According to r²SCAN, ordered AlSb0.5P0.5 [P-4m2, tetragonal] has a volume per atom of 24.6 Å3/atom. As measured, HoAl3 (R-3m) has a volume of 18.98 Å³/atom (diffraction). According to r²SCAN, L12 HoAl3 has a volume per atom of 18.8 Å3/atom. At the r2SCAN+rVV10 level, Ag32RhSn7Se32 [Cm, monoclinic] (remark: the magnetic order is undecided) shows a net spin moment of 0.00 μ_B/atom. At the r²SCAN level, Dy4Hg [I4/mmm, tetragonal] (remark: 4f moments left out) shows a net spin moment of 0.21 μ_B/atom. According to LDA, Sc6N5 [C2/m, monoclinic] has an enthalpy of formation of -2.14 eV atom⁻¹. According to evGW0 from r2SCAN, Cd4OS3 [Pmn21, orthorhombic] has a minimum vertical QP gap in eigenvalue-only self-consistent GW with fixed W (evGW0) of 2.08 eV. At the RPBE level, the (131) surface of TbNiGe3 [Cmmm] (remark: on (131), next to Ni and Tb) shows a DFT-RPBE energy of side-by-side CH4 dissociation products of 1.06 eV. At the HSE level, Y8RhPd8Bi7 [F-43m] shows a calculated bandgap of 0.00 eV. At the r²SCAN level, the (112) surface of Th2Ge [I4/mcm] shows a WF of 3.13 eV. According to r2SCANh, Ag4Ir3W(SO4)8 [P-1] has a calculated bandgap of 2.08 eV. According to r²SCAN, Cu16FeMo7O32 [P1, triclinic] has a volume per atom of 12.9 Å3/atom. According to r2SCAN+rVV10, the (102) surface of Pb23SnO24 [Amm2] has an E_surf of 0.40 J m-2. At the HSE level, Ba3BP3O12 [Ibca, orthorhombic] shows a calculated smallest valence-to-conduction band separation at the same k-point of 6.89 eV. At the r²SCAN level, Ca2Ag2Zn [Immm] shows a net spin moment of 0.00 μ_B/atom. At the r²SCAN level, TiW2Re [F-43m, cubic] shows a theoretical density of 16.22 g/cm3, a crystal binding energy relative to isolated atoms of 7.24 eV atom⁻¹ and a N(E_F) of 0.428 per eV per atom. According to r²SCAN, Sc2Cu3Si [P63/mmc] has an enthalpy of formation of -0.46 eV atom⁻¹. At the r2SCAN+U level, the (010) surface of CaV2O4 [P21/c] (remark: with the H2O split) shows a H2O adsorption energy at a metal or metalloid cation site of -2.35 eV and an E_ads(CO) − E_ads(H2O) on a metal or metalloid ion of 1.30 eV. Experimentally, CaWO4 (I41/a) has a bulk modulus of 76.5 GPa (scheelite, single crystal, 298 K, adiabatic). At the r2SCAN+rVV10 level, scheelite CaWO4 shows a bulk modulus B_0 of 90 GPa. According to r2SCAN+rVV10, rock-salt ZrN [Fm-3m] has a ⟨γ⟩_Wulff of 1.97 J m-2, an area fraction of the dominant facet family in the Wulff shape of 83 %, a flatness of the Wulff construction of 1, an elongation of the crystal's equilibrium form of 1, a Wadell sphericity of the Wulff polyhedron of 0.85 and a ΔE_f (5 nm particle) of -1.811 eV atom⁻¹. At the r²SCAN level, ErFe3Ge2 [P63/mmc, hexagonal] shows a volume per atom of 15.6 Å3/atom. At the r²SCAN level, hydrogen at an interstitial site in ZnHfN2 [P3m1, trigonal] shows an effective volume of one added hydrogen atom of 4.0 Å3 and a Δμ_tot of the cell upon incorporation of a single H atom of 0.00 Bohr magnetons. At the r2SCAN+rVV10 level, Pd7B3 [P63mc, hexagonal] shows a bulk modulus B_0 of 201 GPa. At the the study of a defect in DD-RSH-CAM (with r2SCAN+rVV10's lattice and size correction) level, interstitial Mg in wurtzite MgSe [P63mc] shows a donor level below the CBM (DD-RSH-CAM) of 0.65 eV and a distance of the deepest charge transition level from the closer band edge, calculated with DD-RSH-CAM of 1.02 eV. At the HSE level, CuMg2InS4 [I-42m, tetragonal] shows a calculated smallest valence-to-conduction band separation at the same k-point of 2.47 eV, a theoretical density of 3.33 g/cm3 and a signed distance to the hull of all other phases (positive above) of 17 meV per atom. According to GGA-PBEsol, the La4As3(332) surface [I-43d, cubic] has an E_surf of 1.04 J m-2. At the r²SCAN level, La2IrCu3 [Fmmm, orthorhombic] shows a net spin moment of 0.00 μ_B/atom. At the r2SCANh level, Mg4Ga7AlSn4N16 [I-4, tetragonal] shows a calculated fundamental gap including spin–orbit effects of 2.48 eV, a theoretical density of 5.49 g/cm3 and a signed distance to the hull of all other phases (positive above) of 48 meV per atom. According to HSE, stannite Cu2HgGeTe4 [I-42m, tetragonal] has a calculated bandgap of 0.34 eV. According to r2SCAN+rVV10, La2GaTe [R-3m, rhombohedral] has a bulk modulus B_0 of 54 GPa. At the r²SCAN level, the PdIn3(110) surface [Cmcm, orthorhombic] shows a WF of 4.08 eV. According to r²SCAN, the LaMnSi(001) surface [P4/nmm, tetragonal] (remark: on (001), next to La) has a r2SCAN dissociative adsorption energy of NH3 (adjacent fragments) of -1.60 eV. According to r²SCAN, Ba4Mn3O10 [Cmce] has an elongation of the crystal's equilibrium form of 1.01, a flatness of the Wulff construction of 1.2, an area fraction of the dominant facet family in the Wulff shape of 42 %, a ⟨γ⟩_Wulff of 0.86 J m-2, a ΔE_f (5 nm particle) of -2.568 eV atom⁻¹ and a Wadell sphericity of the Wulff polyhedron of 0.89.